Co₂Al₃ in I4/mmm by r2SCAN+rVV10 → volume 12.1 Å^3/atom
Rb₈Na in I4/mmm by r2SCAN+rVV10 → volume 84.7 Å^3/atom
Rb₁₆Li₈TlAl₇H₄₈ in C2/m by r2SCANh → volume 14.8 Å^3/atom
YGa₆ in P4/nbm by r2SCAN+rVV10 → volume 18.6 Å^3/atom; vs measured: volume 19.07 Å³/atom (diffraction)
La₃NiGa in C2/m by r²SCAN → volume 26.2 Å^3/atom
GdNi₂Sn in Pmma by r²SCAN → volume 18.1 Å^3/atom
CaLaMgTaO6 in Pc by r2SCAN+rVV10 → volume 12.2 Å^3/atom
ordered HgSe₀.₂₅S₀.₇₅ in P4̄3m by r2SCAN+rVV10 → volume 26.4 Å^3/atom
B2 YRh in Pm-3m by r²SCAN → volume 20.0 Å^3/atom; vs measured: volume 19.77 Å³/atom (diffraction)
praseodymium zirconate pyrochlore by HSE → volume 14.1 Å^3/atom
Mo₂BC (molybdenum borocarbide) in Cmcm by GGA-PBEsol → volume 10.2 Å^3/atom
YNiSb in F-43m by r2SCAN+rVV10 → volume 20.9 Å^3/atom; vs measured: volume 20.96 Å³/atom (diffraction)
IrCu₃ in R3̄m by r²SCAN → volume 12.4 Å^3/atom
AlB15Se16 in Cm by r2SCAN+D4 → volume 16.8 Å^3/atom
Cu₂HfSe₃ in C2/m by r²SCAN → volume 20.9 Å^3/atom
RaGe₇N₁₀ in Pc by r²SCAN → volume 13.9 Å^3/atom